First-principles data

Mg2Zn2S3Se (Pm)
functional: PBE
crystal density: 3.272 g/cm^3
average nearest-neighbor distance: 2.413 angstrom
lattice parameter a: 6.529 angstrom
cell parameter along the b axis: 3.989 angstrom
c-axis length: 6.908 angstrom
lattice parameter β (conventional cell): 90.03 deg

orthorhombic AlCl3 (aluminum chloride) (Cmcm, No. 63)
functional: PBE
crystal density: 2.260 g/cm^3
average nearest-neighbor distance: 2.352 angstrom
lattice parameter a: 8.815 angstrom
cell parameter along the b axis: 14.94 angstrom
c-axis length: 8.929 angstrom
average distance from the Cl site to its 2 nearest neighbors: 2.355 angstrom
expt.: AlCl3 (C2/m): density 2.48 g/cm³ (298 K)

WTi3Se2Te6 (P3m1)
functional: rev-vdW-DF2
crystal density: 6.846 g/cm^3
average nearest-neighbor distance: 2.722 angstrom
lattice parameter a: 3.609 angstrom
c-axis length: 26.91 angstrom
average distance from the Ti site to its 6 nearest neighbors: 2.714 angstrom

HfZrTi2N4 (Cccm)
functional: r2SCAN
crystal density: 8.161 g/cm^3
average nearest-neighbor distance: 2.179 angstrom
lattice parameter a: 6.240 angstrom
cell parameter along the b axis: 8.810 angstrom
c-axis length: 6.240 angstrom

cubic barium titanate (Pm-3m, No. 221), +3% biaxial strain in the (001) plane
functional: PBE
crystal density: 5.703 g/cm^3
average nearest-neighbor distance: 2.191 angstrom
minimum first-shell distance around O: 1.973 angstrom
distance from O to its farthest first-shell neighbor: 2.074 angstrom
ε_⊥ (normal to the (001) plane): -2.004 %
expt.: unstrained BaTiO3 (cubic, Pm-3m): density 6.02 g/cm³

IrIn3 (P42/mnm)
functional: LDA
crystal density: 10.33 g/cm^3
average nearest-neighbor distance: 2.636 angstrom
lattice parameter a: 6.951 angstrom
c-axis length: 7.145 angstrom
average distance from the Ir site to its 9 nearest neighbors: 2.732 angstrom
expt.: a = 6.993, c = 7.191 Å (single crystal, single-crystal XRD)

Co3S4 (Fd-3m), +1% biaxial strain in the (001) plane
functional: PBE
crystal density: 5.010 g/cm^3
average nearest-neighbor distance: 2.171 angstrom
minimum first-shell distance around S: 2.136 angstrom
distance from S to its farthest first-shell neighbor: 2.267 angstrom
ε_⊥ (normal to the (001) plane): -1.040 %
expt.: unstrained Co3S4 (spinel, Fd-3m): density 4.87 g/cm³ (X-ray density)

cubic Rh4CuCoO8 (F-43m, No. 216), -2.25% uniaxial strain along [001]
functional: PBEsol
crystal density: 7.329 g/cm^3
average nearest-neighbor distance: 1.980 angstrom
minimum first-shell distance around Co: 1.937 angstrom
distance from Co to its farthest first-shell neighbor: 1.937 angstrom
average Poisson strain: 0.908 %